First-principles data

fluorite-type CuAl2(110) slab, d_slab = 12.3 Å / PET-OMat-S (machine-learned potential) / surface energy γ 1.27 J m⁻²
Al2CuNi(110) slab (P4/mmm, tetragonal), d_slab = 8.3 Å / DFT-PBEsol / workfunction 4.77 eV
AlTaO4 (P2/c), (001) surface, 4.9 Å film / HSE06@PBE / EA 3.38 eV
SnSi3C4 (R3m) / DFT-PBE / volume per atom 11.9 Å³/atom
BN (P-6m2, hexagonal) / rVV10 / lattice constant a 2.520 angstrom / lattice parameter c 6.597 angstrom / theoretical density 2.272 g/cc / average nearest-neighbor distance 1.455 angstrom / average interlayer distance d 3.298 angstrom; vs measured: a = 2.504, c = 6.674 Å (α-BN, graphite type); BN (cubic, zincblende, F-43m): density = 3.48 g/cm³ (theoretical density)
Mg3SeTe2 (C2/m, monoclinic), Cl dopant on a Se site, dopant: Cl, 25% / DFT-r2SCAN / lattice constant a 21.35 angstrom / lattice constant b 4.127 angstrom / lattice parameter c 7.132 angstrom / average nearest-neighbor distance at the 6-coordinate dopant site 3.000 angstrom / relative change in volume per atom 1.474 %
ZrHf2TiN4 (Cm) / MACE-MPA-0 (machine-learned potential) / volume per atom 11.4 Å³/atom
orthorhombic MgSiN2 (Pna21), C substituting for N (site 1 of 2), 1 in 16 / DFT-PBEsol / substitutional energy 4.43 eV
LiNaCl2 (P4/mmm, tetragonal) / DFT-PBEsol / volume per atom 19.3 Å³/atom
Bi2MnTe4 (R-3m, rhombohedral), Pb dopant on a Mn site, on 1 of 4 sublattice sites / vdW-DF (remark: doubtful: it includes the strain energy of another functional's geometry) / substitutional energy -0.53 eV
Al2GaP3 (Imm2, orthorhombic) / DFT-PBE / calculated largest gap near EF 1.654 eV / calculated HOMO-LUMO gap 1.654 eV
Al4Ni3Co (R-3m, rhombohedral), Ru dopant on a Co site, on 1 of 4 sublattice sites / DFT-PBEsol / lattice constant a 4.048 angstrom / lattice parameter c 19.88 angstrom / average nearest-neighbor distance at the 8-coordinate dopant site 2.515 angstrom / relative change in volume per atom 1.182 %
TiSiC2 (P3m1, trigonal) / DFT-PBE (remark: doubtful) / average ε∞ 14.61 / static refractive index n(0) averaged over directions 3.822
AlGaF6 (R-3), neutral F interstitial, 32-atom cell / DFT-PBE / calculated largest gap near EF 3.694 eV / calculated HOMO-LUMO gap 1.186 eV
ScAlO3 (C2/m) / DFT-PBE (remark: doubtful: it includes the strain energy of another functional's geometry) / enthalpy of formation -3.26 eV/atom
Ti5Si3 (P63/mcm) / DFT-PBE / density of states within about 0.4 eV of the Fermi energy 0.689 states/eV per atom
TaW (Cmmm), (100) surface, 6.4 Å film / DFT (LDA) / workfunction 4.31 eV
Janus SnSSe, neutral interstitial Sn, +0.8% biaxial (0001) strain, 27-atom supercell, elemental reference states / PET-OMat-S+D3(BJ) (machine-learned potential) / defect formation energy 0.61 eV
Al9CuAg2 (P4/mmm, tetragonal), neutral Al-site vacancy (site 3 of 4), 24-atom supercell, referenced to the pure elements / DFT-r2SCAN / defect formation energy 0.42 eV
YBiO2Te (I4mm, tetragonal), neutral interstitial Y, cell size N_atoms = 25 / DFT (LDA) / calculated largest gap near EF 1.290 eV / calculated HOMO-LUMO gap 0.000 eV
Mg2PCl (P3m1, trigonal), neutral Cl-site vacancy, 36-atom supercell, referenced to the pure elements / PBE+D3 (remark: doubtful: it includes the strain energy of another functional's geometry) / defect formation energy 5.02 eV
cubic WO3 / MACE-MPA-0 (machine-learned potential) / volume per atom 14.4 Å³/atom; vs measured: WO3 (P21/c): volume = 13.24 Å³/atom (diffraction)
Ni2PtCo2(11-20) slab (R3m, rhombohedral), d_slab = 3.9 Å / DFT-PBEsol / density of states within about 0.2 eV of the Fermi energy 1.409 states/eV per atom / spin polarization near the Fermi level -68.46 % / maximum local spin moment 1.959 μ_B
Al4N3F3 (C2, monoclinic) / DFT-PBEsol / enthalpy of formation -1.99 eV/atom
HfS2, 2D form / HSE06@PBE / ionization potential (IP) 7.54 eV
AuCoTi2Ge2 (Pmn2_1, orthorhombic) / MACE-MPA-0 (machine-learned potential) / lowest optical phonon frequency at Γ (imaginary shown as negative) 66.82 cm^-1
MgSnZn4O6 (Cm) / DFT-PBE / volume per atom 13.3 Å³/atom
CdCsBr3(10-10) slab (P6_3/mmc, hexagonal), d_slab = 20.5 Å / DFT-PBE / ionization potential (IP) 5.84 eV
Cs4Te5Se (Cm) / revPBE / directionally averaged hole effective mass (harmonic mean) 1.985 m0
CuAu (Pmmn, orthorhombic) / MACE-MPA-0 (machine-learned potential) / volume per atom 15.2 Å³/atom; vs measured: CuAu (P4/mmm): volume = 14.39 Å³/atom (diffraction)
alpha-Al3Y / DFT-r2SCAN / enthalpy of formation -0.48 eV/atom; vs measured: formation enthalpy = -185.6 kJ/mol (Calvet calorimetry)
tetragonal AlPt3 (P4/mbm, tetragonal) / DFT-PBEsol / lattice constant a 5.452 angstrom / lattice parameter c 7.831 angstrom; vs measured: a = 5.465, c = 7.804 Å (GaPt3 type, powder XRD with LaB6 standard)